1. La2STeH2 (P-3m1), under uniaxial strain of +1% in the [1-100] direction: PET-MAD-S 1.6+D3(BJ) (machine-learned potential) volume per atom 20.3 Å3/atom
2. La3SnN2 (I4/mmm): DFT-r2SCAN volume per atom 24.6 Å3/atom
3. Zr3Ga3Al2 (Pmmm), (100) biaxial strain, ε = +0.75%: r2SCAN-L volume per atom 18.3 Å3/atom
4. ordered LaAgZn0.5Cd0.5 (P-3m1): DFT-r2SCAN volume per atom 24.5 Å3/atom
5. Ca2MgMoO6 (C2/m): DFT-PBEsol volume per atom 11.5 Å3/atom
6. SbNS2Cl6 (Immm): rev-vdW-DF2 volume per atom 25.6 Å3/atom [experimental value: volume 26.22 Å³/atom (diffraction)]
7. SrLa2HfO6 (R-3): DFT-PBEsol volume per atom 15.6 Å3/atom
8. PdCu (R-3m), at 3 gigapascals: rSCAN volume per atom 13.2 Å3/atom [experimental value: PdCu (Pm-3m) at ambient pressure: volume 13.34 Å³/atom (diffraction)]
9. Ti5TaSb2 (P-4m2), +1% uniaxial strain along [001]: DFT-r2SCAN volume per atom 17.8 Å3/atom
10. NaPdTl2F6 (I4/mmm): DFT-PBEsol volume per atom 15.6 Å3/atom
11. MoCo4Al5 (P4/mmm), -1.2% biaxial strain in the (001) plane: DFT-HSE06 volume per atom 11.7 Å3/atom
12. C6H16I2N2Pd (C2/c), at 1 gigapascals: rVV10 volume per atom 10.1 Å3/atom [experimental value: C6H16I2N2Pd (C2/c) at ambient pressure: volume 10.84 Å³/atom (100 K, diffraction)]